Formula  Symmetry  Case  Theory  Result  expt.
Bi₂CrFe  P3̄m1, #164  -  DFT (r2SCAN)  magnetic moment 1.54 μB/atom  -
Ge₅Si  P3m1, #156  -2% biaxial strain in the (0001) plane  Tersoff (force field)  energy relative to the unstrained cell 10.94 meV/atom; mean in-plane stress, positive in tension -4.062 GPa  -
AlB2-type magnesium diboride  -  at 9 GPa  DFT (PBE)  volume 9.1 Å³/atom  MgB2 (P6/mmm) at ambient pressure: volume = 9.68 Å³/atom (diffraction)
InAlO3  R32  -  DFT (PBEsol)  volume 10.6 Å³/atom  -